Calculated properties

r2SCAN+D4 run on CdHg₂SeTe₂(010) surface [Cmc2₁], 7.8 Å slab finished: calculated direct gap E_g,dir = 1.159 eV
r2SCAN+SOC run on AgAu₂InMg₂Y₃ [Cm], Cu-on-Au substitution, on 1 of 6 sublattice sites finished: mean density of states in a window of roughly ±0.4 eV centred on E_F = 0.618 states/eV per atom
hybrid DFT (HSE06) run on ScHfCuGa [F-43m], neutral Hf vacancy, 32-atom cell, from the pure elements (remark: doubtful: it includes the strain energy of another functional's geometry) finished: defect formation enthalpy ΔH_f = 1.44 eV
HSEsol run on C₄Hf₃N₂Zr₃ [P3̄m1] finished: mean density of states in a window of roughly ±0.4 eV centred on E_F = 0.153 states/eV per atom
HISS+SOC run on monazite-type O₄PbSe(001) surface, 7.0 Å slab finished: EA = 3.72 eV
LC-ωPBE run on rock-salt SnTe, Co-on-Sn substitution, on 1 of 16 sublattice sites (remark: doubtful) finished: calculated max. energy gap near E_F = 4.678 eV; vs observed: undoped SnTe (rock-salt, Fm-3m): band gap 0.3 eV (0 K, direct)
DFT (r2SCAN) run on CoNi₃Pt₂(101̄0) surface [P3̄m1], 9.1 Å slab finished: calculated E_g = 0.00 eV
BEEF-vdW run on Al₂NiO₄ [I4₁/amd] finished: mean density of states in a window of roughly ±0.4 eV centred on E_F = 0.441 states/eV per atom, spin polarization near E_F = -99.99 %, largest local magnetic moment (spin contribution) = 1.570 μ_B
hybrid DFT (HSE06) run on LaRuZn(101̄0) surface [P6̄2m], 18.0 Å slab finished: vacuum work function = 2.86 eV
DFT (PBEsol) run on Hf5TaC6, (010) film, about 15 Å thick ({110} on the underlying cubic axes), with Si for the outermost C finished: mean nearest-neighbor separation = 2.254 Å, thickness between the outermost atoms = 14.72 Å, distance from a substituted site to the nearest host atom in the film = 2.527 Å
DFT (r2SCAN) run on Sc4AgAl3 [Pmmm], neutral Sc vacancy (next to 2 Ag and 6 Al), 32-atom cell, from the pure elements finished: defect formation enthalpy ΔH_f = 1.49 eV
WC run on GeO₄Sn [I4₁md] finished: average volume per atom = 11.2 Å3/atom
DFT (r2SCAN) run on MgSSc₃ [Pm3̄m] finished: mean density of states in a window of roughly ±0.4 eV centred on E_F = 0.759 states/eV per atom
DFT (PBEsol) run on O₆SrV₂ [C2/m], Ag-on-Sr substitution, on 1 of 6 sublattice sites finished: substitution energy = 7.16 eV
N12-SX run on CdS [P42/mnm], (110) surface, 17.5 Å film finished: calculated direct gap E_g,dir = 0.518 eV; vs observed: bulk CdS (greenockite, P63mc): band gap 2.4 eV
DFT-LDA run on Ta10Nb, (001) film, about 7 Å thick ({510} on the underlying cubic axes), with W for the outermost Ta finished: vacuum work function = 4.23 eV
mBJ run on anti-bixbyite Mg₃N₂, Ga-on-Mg substitution, on 1 of 24 sublattice sites finished: calculated max. energy gap near E_F = 2.598 eV, calculated HOMO-LUMO energy gap ΔE_HL = 0.000 eV; vs observed: undoped Mg3N2 (Ia-3): band gap 2.8 eV
DFT (PBEsol) run on HfSiW [Pnma], Au-on-Hf substitution, on 1 of 8 sublattice sites finished: substitution energy = 2.90 eV
DFT (PBEsol) run on In₃Mg₂ [R3̄m], neutral In vacancy (next to 9 In and 3 Mg), in the indium-rich limit, using a cell of 35 atoms (remark: doubtful: it relaxed to a cell whose proportions differ from the given one's by over 8%) finished: defect formation enthalpy ΔH_f = 0.58 eV
DFT (r2SCAN) run on Al₃AsIn₄P₆ [R3m], Ge-on-In substitution (site 1 of 4), on 1 of 12 sublattice sites finished: lattice parameter along the a axis = 4.051 Å, c-axis lattice parameter = 69.95 Å, average distance from the dopant site to its 4 nearest neighbors = 2.463 Å, relative variation of the volume per atom = -0.526 %
DFT (PBEsol) run on GeNbTe₄, neutral Te vacancy (next to 2 Nb and 3 Te) in a sheet, 36 atoms per supercell (remark: doubtful: the cells may differ in a second way, such as a distortion that only some of them made, so their differences needn't come from the stated change) finished: mean density of states in a window of roughly ±0.4 eV centred on E_F = 0.437 states/eV per atom
DFT (PBEsol) run on C₂N₂NbZr₃ [R3̄m], W-on-Nb substitution, on 1 of 4 sublattice sites finished: substitution energy = 1.27 eV
DFT (r2SCAN) run on AsOYZn [R3̄m], neutral native O interstitial, 32 atoms per supercell finished: maximum displacement of a host atom from its unrelaxed position = 0.705 Å
hybrid DFT (HSE06) run on Ti4Al3 [P63/m], (0001) surface, 9.0 Å film finished: vacuum work function = 4.37 eV
hybrid DFT (HSE06) run on ZrTiSn [P4/nmm], (101) surface, 10.6 Å film (remark: doubtful: it includes the strain energy of another functional's geometry) finished: surface formation energy = 2.13 J m-2
revTPSS run on K2HfH6 [P-62m] finished: effective mass of electrons = 1.66 m_e
DFT (r2SCAN) run on LiLu₃Na₂Rh₃Sb₃ [Imm2] finished: average volume per atom = 18.4 Å3/atom
PET-MAD-S 1.6 (machine-learned potential) run on FSeY(112̄0) surface [P6₃/mmc], 7.9 Å slab finished: surface formation energy = 0.75 J m-2
DFT (r2SCAN) run on B₂Fe₂La₃N₃(100) surface [I4/mmm], 3.6 Å slab finished: mean density of states in a window of roughly ±0.2 eV centred on E_F = 0.385 states/eV per atom, spin polarization near E_F = 19.60 %, largest local magnetic moment (spin contribution) = 2.821 μ_B
rVV10 run on Hf₂S₆V [R3̄], two-dimensional structure, 2L finished: energy of cleavage = 0.42 J m-2
DFT (PBEsol) run on BaAuIn3 [I4mm] finished: incompressibility = 53 GPa
DFT (r2SCAN) run on Mo₂Ru₃W(112̄0) surface [P6̄m2], 8.2 Å slab finished: mean nearest-neighbor separation = 2.576 Å, slab thickness between the outermost nuclei = 6.639 Å, separation of the closest pair of atoms = 2.521 Å